Simulation summary

Crystal; Space group; experiment; Functional; V/N [A^3/atom]
Cs2LiGdI6; P63mc; -; DFT (PBE); 51
TlNbOCl4; C2; -; r²SCAN+rVV10; 24
RbBF4; I-42m; RbBF4 (Pnma): volume = 15.61 Å³/atom (diffraction); r2SCAN meta-GGA; 18
BaCr2Te2; I4/mmm; -; r²SCAN+rVV10; 27
BaBeGeO4; Cm; -; r2SCAN meta-GGA; 14
RbGa2NbO6; P6322; -; r²SCAN+rVV10; 16
Mn4Co3Ir5Ga4; P-43m; -; r2SCAN meta-GGA; 13
Pr3Ru3I; P-62m; -; r2SCAN meta-GGA; 30